Calculated properties

| Crystal | Space group | Case | Method | Remark | Result | experiment |
|---|---|---|---|---|---|---|
| LuBi2O4Cl | P4/mmm | - | PBEsol | without LO-TO splitting | maximum zone-center phonon frequency (no LO-TO splitting) 542 1/cm | - |
| nickeline (nickel arsenide) | No. 194 | - | PBEsol | - | minimum optical phonon frequency ω_min at the Γ point (imaginary modes negative) 115.1 1/cm | - |
| NbTiN2 | P4/nmm | - | PET-MAD-S 1.6 (machine-learned potential) | - | mean atomic volume 10.2 Å³ per atom | - |
| titanium niobium carbide (Ti3NbC4) | No. 221 | - | r2SCAN | doubtful: it includes the strain energy of another functional's geometry | E_mix (ref. TiC and NbC, both Fm-3m) -33.43 meV atom⁻¹ | - |
| luzonite AlAs4Ga3 | No. 215 | - | LDA | - | direction-averaged hole mass mh (harmonic mean) 0.117 m₀ | - |
| A15 GaNb3 | No. 223 | - | PBE | - | mean atomic volume 17.3 Å³ per atom | volume = 17.21 Å³/atom (diffraction) |
| cubic zinc telluride | - | -0.8% biaxial strain in the (001) plane | Stillinger-Weber (force field) | - | mean atomic volume 28.2 Å³ per atom | unstrained ZnTe (F-43m): volume = 28.22 Å³/atom (diffraction) |
| trinickel silicide (Ni3Si) | No. 221 | at 3 GPa | PBEsol | doubtful | DOS within ~0.2 eV of EF 0.451 states/eV per atom | - |